Simulation summary

crystal; symmetry; system; measured; functional; cell volume per atom [Å³ per atom]
cubic SiSn; Pm-3m; -; -; r2SCAN+rVV10; 20.9
cubic Cu2AuIn; F-43m; at 4 GPa; -; PBEsol+D3(BJ); 14.4
orthorhombic Fe2CoNi5; Pmmm; -0.8% biaxial strain in the (100) plane; -; PBEsol; 10.5
hcp Ru; -; at 4 GPa; Ru (P63/mmc) at ambient pressure: volume 13.57 Å³/atom (diffraction); WC; 13.3